Calculated properties

Th2PtSnGe2 (Imm2, no. 44), treated as non-magnetic by r2SCAN+rVV10 → formation energy -0.81 eV per atom
BaCu5S4 (I-4m2) by r²SCAN → formation energy -0.68 eV per atom
wadsleyite (Mg2SiO4) (Imma, no. 74) by r²SCAN → formation energy -3.04 eV per atom [observed: formation enthalpy -2142 kJ/mol (β, 298 K)]
Rb2BiF5 (Cmcm, no. 63) by r²SCAN → formation energy -2.80 eV per atom
SrPb(BO3)2 (R-3, no. 148) by r2SCAN+rVV10 → formation energy -2.38 eV per atom
Hf2Ti5Al13 (Pmm2, no. 25) by r²SCAN → formation energy -0.46 eV per atom
BP (P3m1, no. 156) by r²SCAN → formation energy -0.48 eV per atom [observed: BP (F-43m): formation enthalpy -115.5 kJ/mol (298 K, fluorine combustion calorimetry)]
CaNi4Ga2 (P42/mnm, no. 136) by r²SCAN → formation energy -0.34 eV per atom
Zr5Al4 (P63/mcm, no. 193) by r²SCAN → formation energy -0.46 eV per atom [observed: formation enthalpy -468 kJ/mol (Knudsen effusion)]
BaPb3 (Pm-3m, no. 221) by GGA-PBE → formation energy -0.37 eV per atom [observed: BaPb3 (R-3m): formation enthalpy -176 kJ/mol, or -0.456 eV/atom]
BaY2In3 (P4/mmm, no. 123) by GGA-PBE → formation energy -0.47 eV per atom
NiIr3 (Pm-3m) by r²SCAN → formation energy 0.07 eV per atom
KTiO2 (R-3m, no. 166) by GGA-PBE → formation energy -2.31 eV per atom
KVO2(OH)2 (Fdd2, no. 43) by r²SCAN → formation energy -1.96 eV per atom
CeTaC2 (C2/m, no. 12) by r²SCAN → formation energy -0.55 eV per atom
defect chalcopyrite CdAl2Se4 by r2SCAN+rVV10 → formation energy -0.95 eV per atom
RaPtP (P21/c) by r²SCAN → formation energy -1.14 eV per atom
ZnAl2Rh2O7 (R3m, no. 160) by r²SCAN → formation energy -2.01 eV per atom
ThCoGe (Pnma) by r²SCAN → formation energy -0.56 eV per atom
Al4CON2 (Pm, no. 6) by HSE06 → formation energy -1.37 eV per atom
KPdTe (P4/nmm, no. 129) by r2SCAN+rVV10 → formation energy -0.64 eV per atom
TlSbO2 (I-4) by r2SCAN+rVV10 → formation energy -1.21 eV per atom
Zn2ScO2N (Cmcm, no. 63) by HSE06+D3 → formation energy -1.74 eV per atom
PaTe (Pm-3m, no. 221) by r2SCAN+rVV10 → formation energy -0.80 eV per atom
LaIrGe2 (Cmcm, no. 63) by r²SCAN → formation energy -0.90 eV per atom
Tl2AgTaTe4 (I-42m) by r2SCAN+rVV10 → formation energy -0.30 eV per atom
TlPbLaF6 (P-6, no. 174) by r²SCAN → formation energy -3.26 eV per atom
L10 AgAu by r²SCAN → formation energy -0.08 eV per atom [observed: Ag0.5Au0.5 (alloy, Fm-3m): formation enthalpy -0.95 kcal/mol (solid solution)]
Ca3Be4Zn2As6 (P-3m1) by r2SCAN+rVV10 → formation energy -0.76 eV per atom
YbCo2Ge2 (I4/mmm, no. 139) by r²SCAN → formation energy -0.47 eV per atom
Ce3Ni4Si4 (Immm, no. 71) by r²SCAN → formation energy -0.78 eV per atom
LaZrBi (I4/mmm, no. 139) by GGA-PBEsol → formation energy -0.63 eV per atom